Task: estimate the DFT-r2SCAN result for SrCaPdNiAs4 (P1) (+1% uniaxial strain along [100]).
Answer: V/N 20.5 A^3/atom

Task: estimate the PET-OMat-S (machine-learned potential) result for Ru2Cr (C2/m, #12).
Answer: V/N 13.1 A^3/atom

Task: estimate the DFT-r2SCAN result for Al2PtHf6 (P-62m, #189).
Answer: V/N 20.0 A^3/atom

Task: estimate the DFT-HSE06 result for NbScCa2O6 (Fm-3m, #225).
Answer: V/N 12.8 A^3/atom

Q: What does DFT (LDA) give for NaC (Fm-3m)?
A: The V/N is 14.9 A^3/atom.
As measured, NaC (I41/acd) has a volume of 18.01 Å³/atom (diffraction).

Task: estimate the DFT-PBEsol result for Fe6Mn5Ni (Immm) (remark: doubtful).
Answer: V/N 10.4 A^3/atom

Task: estimate the DFT-PBEsol result for Sr2CaO2I2 (C2/m).
Answer: V/N 26.1 A^3/atom

Q: What does DFT-PBEsol give for Ti2CuAl (Pmmm)?
A: The V/N is 14.7 A^3/atom.